DFT results

We ran revPBE on EuZn2PAs in P3m1 (+3.6% shear strain between [11-20] and [1-100]) and found that its theoretical Eg is 0.0 eV. As measured, MgTe (β, wurtzite, P63mc) at ambient pressure has a band gap of 3.49 eV (direct). When wurtzite magnesium telluride (at 4 GPa) is calculated with HSE06@PBE, the theoretical Eg is 3.8 eV. When rhombohedral MoRe3S4Te4 in R3m, no. 160 (+3% biaxial strain in the (0001) plane, other dimensions held) is calculated with LDA+SOC, the theoretical Eg is 0.0 eV. When cubic titanium orthosilicate in F-43m, no. 216 is calculated with B3LYP, the theoretical Eg is 5.9 eV. We ran DFT-LDA on 3R-MoS2 in R3m and found that its theoretical Eg is 0.7 eV. When unstrained TiO2 (anatase, I41/amd) is measured, the band gap is 3.2 eV. When anatase (titanium dioxide) (-1% biaxial strain in the (001) plane) is calculated with r2SCAN+D3(BJ), the theoretical Eg is 2.6 eV. When rhombohedral ordered RuGe0.25Si0.75 in R3, no. 146 (on the lattice of Ni4GeSi3) is calculated with DFT-LDA (remark: doubtful: the gap is so narrow that the bands may be crossed or inverted), the theoretical Eg is 0.1 eV. We ran HSE06@PBE on HfSiC2 in P3m1 (+0.75% shear strain between [1-100] and [0001]) and found that its theoretical Eg is 1.9 eV. Experiment gives unstrained SiO2 (quartz, P3121) a band gap of 9.0 eV (approximate). When monoclinic silica in C2, no. 5 (+2% biaxial strain in the (001) plane) is calculated with HSE06@PBE, the theoretical Eg is 7.3 eV. When trigonal Cu3In2AlO6 in P-3m1, no. 164 (+1% biaxial strain in the (10-10) plane) is calculated with GGA-PBEsol, the theoretical Eg is 0.4 eV. When rhombohedral SnZnS2 in R-3m, no. 166 (+3% uniaxial strain along [0001]) is calculated with DFT-LDA, the theoretical Eg is 0.8 eV. We ran TPSS on monoclinic Hf2TaNi2Si3 in Cm, no. 8 (-2.4% biaxial strain in the (001) plane, other dimensions held) and found that its theoretical Eg is 0.0 eV. When unstrained BaZrO3 (Pm-3m) is measured, the band gap is 5.1 eV (powder, UV-vis diffuse reflectance). We ran GW (G0W0 from LDA) on cubic barium zirconate (+2% biaxial strain in the (110) plane) and found that its theoretical Eg is 4.6 eV. We ran GGA-PBEsol on Al4HfTiO10 in Amm2 (-1.2% biaxial strain in the (001) plane) and found that its theoretical Eg is 3.2 eV. When unstrained RuSi0.5Ge0.5 (alloy, P213) is measured, the band gap is 0.2 eV (electrical transport). When Ru2GeSi in P21 (+1.6% uniaxial strain along [010]) is calculated with HSE06@PBE (remark: doubtful: the step to a band edge, which was taken from another method's bands, may not hold here), the theoretical Eg is 0.2 eV. When monoclinic ordered YCl1.5Br1.5 in Pm, no. 6 (on the lattice of La2Cl3Br3) is calculated with GGA-PBEsol, the theoretical Eg is 3.5 eV. When cubic B4P3N in P-43m, no. 215 is calculated with GW (G0W0 from PBEsol), the theoretical Eg is 1.3 eV. We ran GW (G0W0 from PBE) on trigonal InAl2P3 in P3m1, no. 156 (+2% uniaxial strain along [1-100]) and found that its theoretical Eg is 1.8 eV. We ran GGA-PBEsol on monoclinic YSc2InN4 in P2/m, no. 10 (+1% uniaxial strain along [001]) and found that its theoretical Eg is 0.7 eV. When orthorhombic ordered YSc0.5Al0.5N2 in Pmm2, no. 25 (on the lattice of Y2GaAlN4) is calculated with r2SCAN meta-GGA, the theoretical Eg is 1.1 eV. We ran r2SCAN+rVV10 on rhombohedral TiFeCl6 in R3, no. 146 and found that its theoretical Eg is 0.0 eV. We ran HSE06@PBE on orthorhombic SiCO4 in Cmmm, no. 65 (at 1 GPa) and found that its theoretical Eg is 4.2 eV. Experiment gives unstrained Mg2Sn (antifluorite, Fm-3m) a band gap of 0.33 eV (0 K). We ran GGA-PBEsol on cubic magnesium stannide in Fm-3m, no. 225 (on the lattice of Mg2Ge) and found that its theoretical Eg is 0.0 eV. We ran GGA-PBEsol on a sheet of InGaSe2 and found that its theoretical Eg is 1.7 eV.